Computed values

With PBEsol, we obtain for orthorhombic Au₄PbSiP₂Sb₂ in Amm2 an E_form of 0.17 eV per atom.
With PBE, we obtain for 6H-SiC in P6₃mc (uniaxial [112̄0] strain of +0.5%) a volume of 10.5 Å³/atom. Measurements on unstrained SiC (6-layer polytype, P63mc) find a volume of 10.36 Å³/atom (diffraction).
Calculations on a two-dimensional crystal of GaS with MACE-MPA-0 (machine-learned potential) yield a mean 2D Young's modulus of 81.04 N/m.
With PBEsol, we obtain for cubic Ag in Im3̄m a volume of 16.8 Å³/atom. In experiments on Ag (Fm-3m), the volume is 17.06 Å³/atom (diffraction).
With PBEsol, we obtain for A15 Cr₃Ge (uniaxial [110] strain of -3%) a near-Fermi-level density of states (DOS, window half-width ≈ 0.2 eV) of 0.734 states/eV per atom, an E(ε) − E(0) of 12.42 meV atom⁻¹ and a uniaxial stress (+ tensile, − compressive) of -11.59 GPa.
With PET-OMat-S+D3(BJ) (machine-learned potential), we obtain for trigonal Zr₂N₂S in P3̄m1 (-2.4% (112̄0) biaxial strain) an E(ε) − E(0) of 14.29 meV atom⁻¹ and an average in-plane normal stress (+ tensile, − compressive) of -6.757 GPa.
With PET-OMAD-S (machine-learned potential), we obtain for orthorhombic InGaAlAs₃ in Imm2 (+1.5% (100) biaxial strain) a volume of 25.0 Å³/atom.
Calculations on monoclinic ordered PtGe₀.₂₅Si₀.₇₅ in Pm with MACE-MPA-0 (machine-learned potential) yield a K0 of 182 GPa.
Calculations on greenockite (CdS) (+2.4% (112̄0) biaxial strain) with CHGNet 0.3.0 (machine-learned potential) yield a volume of 26.6 Å³/atom. In experiments on unstrained CdS (P63mc), the volume is 25.12 Å³/atom (diffraction).
With PBEsol, we obtain for TiMo3C4 in C2/m (-1% biaxial strain in the (001) plane) a longest Mo–neighbour distance in the first coordination sphere of 2.187 angstrom and a perpendicular strain ε⊥ along the (001) normal of 0.625 %.
Calculations on cubic TiCo in Pm3̄m (in the TiOs lattice) with PBEsol yield a second-order elastic constant C12 of 63.28 GPa, a second-order elastic constant C44 of 48.94 GPa, a largest on-site spin moment of 1.018 Bohr magnetons, a Poisson's ratio νH in the Hill approximation of 0.281, an aggregate compressional wave velocity VP of 5.304 km/s and a polycrystalline transverse sound velocity of 2.930 km/s. In experiments on unstrained TiCo (Pm-3m), the C12 is 129 GPa (rectangular parallelepiped resonance) and the C44 is 68 GPa (rectangular parallelepiped resonance).
Calculations on Cs2AgSbBr6 in P4/mmm (P4/mmm order with 67% unlike pairs) with r2SCAN (remark: doubtful: it includes the strain energy of another functional's geometry) yield an energy relative to the ordered Fm3̄m structure of 24.36 meV atom⁻¹.